Computed values

* ScSe (space group P-6m2): r²SCAN cell parameter a 3.666 Å, lattice parameter c 3.547 Å, theoretical density 4.986 g cm⁻³, average nearest-neighbour interatomic distance 2.761 Å
* As1 In4 Sb3 (space group Pmm2, orthorhombic), +2% equibiaxial strain in (001): r²SCAN cell parameter a 4.649 Å, b-axis length 9.320 Å, lattice parameter c 6.285 Å, theoretical density 5.484 g cm⁻³, average nearest-neighbour interatomic distance 2.765 Å, shortest Sb–neighbor distance in the first coordination shell 2.836 Å
* Cu2Sb-type MnAlGe (space group P4/nmm), at 20 GPa: r²SCAN cell parameter a 3.683 Å, lattice parameter c 5.772 Å, theoretical density 6.554 g cm⁻³, average nearest-neighbour interatomic distance 2.420 Å, shortest Al–neighbor distance in the first coordination shell 2.400 Å, longest Al–neighbour distance in the first coordination sphere 2.607 Å [lab value: MnAlGe (P4/nmm) at ambient pressure: a = 3.914, c = 5.933 Å (diffraction); MnAlGe (tetragonal, P4/nmm) at ambient pressure: density = 5.65 g/cm³]
* Al4 As1 N2 P1 (space group R3m, rhombohedral): r²SCAN cell parameter a 3.490 Å, lattice parameter c 35.23 Å, theoretical density 3.243 g cm⁻³, average nearest-neighbour interatomic distance 2.038 Å
* Fe1 Si2 (space group P4/mmm, tetragonal): r²SCAN cell parameter a 2.680 Å, lattice parameter c 5.106 Å, theoretical density 5.072 g cm⁻³, average nearest-neighbour interatomic distance 2.340 Å [lab value: a = 2.692, c = 5.14 Å (tetragonal), density = 4.99 g/cm³ (ferdisilicite (tetragonal))]
* Cd1 Mg2 O4 Zn1 (space group R-3m, rhombohedral), at 10 GPa: r²SCAN cell parameter a 3.012 Å, lattice parameter c 29.94 Å, theoretical density 6.148 g cm⁻³, average nearest-neighbour interatomic distance 2.109 Å, shortest Zn–neighbor distance in the first coordination shell 2.123 Å, longest Zn–neighbour distance in the first coordination sphere 2.123 Å
* As1 Co1 O4 (space group C2/m, monoclinic): r²SCAN+D3(BJ) cell parameter a 10.21 Å, b-axis length 2.824 Å, lattice parameter c 4.839 Å, theoretical density 5.322 g cm⁻³, average nearest-neighbour interatomic distance 1.849 Å, angle β between the conventional lattice vectors a and c 117.8 degrees
* Ge2 Sn1 Te3 (space group Cm, monoclinic): GGA-PBEsol cell parameter a 7.395 Å, b-axis length 12.81 Å, lattice parameter c 4.282 Å, theoretical density 6.411 g cm⁻³, average nearest-neighbour interatomic distance 2.856 Å, mean separation ⟨d⟩ between germanium and its 6 closest neighbors 3.011 Å
* NiCuSb2 (space group P-3m1): GGA-PBEsol cell parameter a 4.043 Å, lattice parameter c 5.054 Å, theoretical density 8.488 g cm⁻³, average nearest-neighbour interatomic distance 2.566 Å [lab value: a = 4.051, c = 5.138 Å (diffraction)]
* In1 N4 Sc3 (space group I4/mmm, tetragonal), +2% strain applied along the [001] axis: r²SCAN cell parameter a 4.525 Å, lattice parameter c 9.306 Å, theoretical density 5.328 g cm⁻³, average nearest-neighbour interatomic distance 2.254 Å, shortest Sc–neighbor distance in the first coordination shell 2.238 Å, longest Sc–neighbour distance in the first coordination sphere 2.326 Å
* Pt1 S3 Se3 Sn2 (space group P3m1, trigonal), +1.2% strain applied along the [0001] axis: r²SCAN+D3(BJ) cell parameter a 3.698 Å, lattice parameter c 17.65 Å, theoretical density 6.080 g cm⁻³, average nearest-neighbour interatomic distance 2.562 Å, shortest S–neighbor distance in the first coordination shell 2.436 Å, longest S–neighbour distance in the first coordination sphere 2.585 Å
* In1 Na1 O2 (space group R3m, rhombohedral): r²SCAN cell parameter a 3.219 Å, lattice parameter c 16.98 Å, theoretical density 5.554 g cm⁻³, average nearest-neighbour interatomic distance 2.260 Å
* Cd2Zn2S3Te (space group R3m): r²SCAN cell parameter a 4.075 Å, lattice parameter c 40.85 Å, theoretical density 4.912 g cm⁻³, average nearest-neighbour interatomic distance 2.441 Å, shortest S–neighbor distance in the first coordination shell 2.321 Å, longest S–neighbour distance in the first coordination sphere 2.529 Å
* As2 B3 Sb1 (space group I-4m2, tetragonal), at 10 GPa: r²SCAN cell parameter a 3.415 Å, lattice parameter c 14.55 Å, theoretical density 5.952 g cm⁻³, average nearest-neighbour interatomic distance 2.072 Å, shortest B–neighbor distance in the first coordination shell 2.048 Å, longest B–neighbour distance in the first coordination sphere 2.180 Å
* Mo1 Pt1 (space group Pmma, orthorhombic), -2.4% equibiaxial strain in (010): r²SCAN cell parameter a 4.368 Å, b-axis length 2.782 Å, lattice parameter c 4.835 Å, theoretical density 16.45 g cm⁻³, average nearest-neighbour interatomic distance 2.704 Å, shortest Pt–neighbor distance in the first coordination shell 2.711 Å [lab value: Mo1 Pt1 (Pmma): a = 4.475, b = 2.729, c = 4.914 Å (on the paper's own axes); unstrained Mo1 Pt1 (phase not stated): density = 15.7 g/cm³ (approximate)]
* Ag1 Li1 Se1 (space group Pmn2_1, orthorhombic): r²SCAN cell parameter a 4.247 Å, b-axis length 6.323 Å, lattice parameter c 4.491 Å, theoretical density 5.336 g cm⁻³, average nearest-neighbour interatomic distance 2.567 Å, mean separation ⟨d⟩ between selenium and its 7 closest neighbors 2.615 Å
* B4 W1 (space group P6_3/mmc, hexagonal): r²SCAN cell parameter a 2.952 Å, lattice parameter c 10.96 Å, theoretical density 9.117 g cm⁻³, average nearest-neighbour interatomic distance 1.824 Å
* Nb5 Ru1 (space group Cmmm, orthorhombic): r²SCAN cell parameter a 4.603 Å, b-axis length 13.80 Å, lattice parameter c 3.236 Å, theoretical density 9.136 g cm⁻³, average nearest-neighbour interatomic distance 2.779 Å
* C2H6Zn (space group P2_1/c, monoclinic), at 1.5 GPa: HSE06+D3 cell parameter a 3.770 Å, b-axis length 6.645 Å, lattice parameter c 7.152 Å, theoretical density 2.021 g cm⁻³, average nearest-neighbour interatomic distance 1.185 Å, shortest Zn–neighbor distance in the first coordination shell 1.933 Å [lab value: C2H6Zn (P21/c): a = 7.457 Å (single crystal, 150 K, single-crystal X-ray diffraction, on the paper's own axes)]
* Ir1 Mn1 Ni1 V1 (space group Pmmm, orthorhombic), +1% strain applied along the [100] axis: r²SCAN (remark: doubtful) cell parameter a 3.639 Å, b-axis length 3.709 Å, lattice parameter c 3.796 Å, theoretical density 11.56 g cm⁻³, average nearest-neighbour interatomic distance 2.598 Å, shortest Ir–neighbor distance in the first coordination shell 2.598 Å
* Sr2GaSi3 (space group Pmm2): r²SCAN cell parameter a 4.181 Å, b-axis length 4.705 Å, lattice parameter c 7.082 Å, theoretical density 3.925 g cm⁻³, average nearest-neighbour interatomic distance 2.676 Å
* In5P4Sb (space group I-4m2), -3% biaxial strain in the (001) plane: r²SCAN cell parameter a 4.143 Å, lattice parameter c 31.09 Å, theoretical density 5.102 g cm⁻³, average nearest-neighbour interatomic distance 2.572 Å, shortest Sb–neighbor distance in the first coordination shell 2.750 Å, longest Sb–neighbour distance in the first coordination sphere 2.750 Å
* Ag1 Cu1 O2 (space group Pmmm, orthorhombic): GGA-PBEsol cell parameter a 2.838 Å, b-axis length 3.327 Å, lattice parameter c 5.311 Å, theoretical density 6.736 g cm⁻³, average nearest-neighbour interatomic distance 1.958 Å
* S3 Sb6 Se2 Te4 (space group Cm, monoclinic), at 1.5 GPa: rVV10 cell parameter a 21.59 Å, b-axis length 4.154 Å, lattice parameter c 10.08 Å, theoretical density 5.689 g cm⁻³, average nearest-neighbour interatomic distance 2.851 Å, shortest Te–neighbor distance in the first coordination shell 2.985 Å
* Ca1 Se1 Sr1 Te1 (space group R3m, rhombohedral): r²SCAN cell parameter a 4.471 Å, lattice parameter c 22.00 Å, theoretical density 4.372 g cm⁻³, average nearest-neighbour interatomic distance 3.109 Å
* B1 Ca1 N3 Sr2 (space group P4/mmm, tetragonal): r²SCAN cell parameter a 3.716 Å, lattice parameter c 8.378 Å, theoretical density 3.849 g cm⁻³, average nearest-neighbour interatomic distance 1.976 Å
* Al1 Ga1 N1 P1 (space group P3m1, trigonal), +1.5% strain applied along the [0001] axis: r²SCAN cell parameter a 3.501 Å, lattice parameter c 5.886 Å, theoretical density 3.766 g cm⁻³, average nearest-neighbour interatomic distance 2.041 Å, shortest P–neighbor distance in the first coordination shell 2.268 Å, longest P–neighbour distance in the first coordination sphere 2.360 Å
* Hf1 O3 Sr1 (space group R-3, rhombohedral), +1% equibiaxial strain in (0001): r²SCAN cell parameter a 5.704 Å, lattice parameter c 15.93 Å, theoretical density 6.973 g cm⁻³, average nearest-neighbour interatomic distance 2.141 Å, shortest O–neighbor distance in the first coordination shell 2.060 Å, longest O–neighbour distance in the first coordination sphere 2.165 Å [lab value: unstrained Hf1 O3 Sr1 (orthorhombic perovskite, Pnma): density = 7.6 g/cm³]
* Al2 Cu2 S3 Te1 (space group C2, monoclinic), +0.75% equibiaxial strain in (100): r²SCAN cell parameter a 12.00 Å, b-axis length 5.518 Å, lattice parameter c 5.528 Å, theoretical density 4.102 g cm⁻³, average nearest-neighbour interatomic distance 2.326 Å, shortest S–neighbor distance in the first coordination shell 2.278 Å
* Hf2CrMn3 (space group R-3m), +0.75% uniaxial strain along [1-100]: r²SCAN (remark: doubtful) cell parameter a 5.217 Å, lattice parameter c 11.97 Å, theoretical density 10.17 g cm⁻³, average nearest-neighbour interatomic distance 2.636 Å, shortest Hf–neighbor distance in the first coordination shell 2.913 Å, longest Hf–neighbour distance in the first coordination sphere 3.180 Å
* GaAl2P3 (space group P3m1), at 4 GPa: r²SCAN cell parameter a 3.813 Å, lattice parameter c 9.337 Å, theoretical density 3.060 g cm⁻³, average nearest-neighbour interatomic distance 2.334 Å, shortest P–neighbor distance in the first coordination shell 2.333 Å, longest P–neighbour distance in the first coordination sphere 2.340 Å
* TbRu2B2 (space group I4/mmm), -0.5% uniaxial strain along [110]: GGA-PBEsol cell parameter a 3.872 Å, lattice parameter c 9.211 Å, theoretical density 9.205 g cm⁻³, average nearest-neighbour interatomic distance 2.293 Å, shortest Tb–neighbor distance in the first coordination shell 3.008 Å, longest Tb–neighbour distance in the first coordination sphere 3.153 Å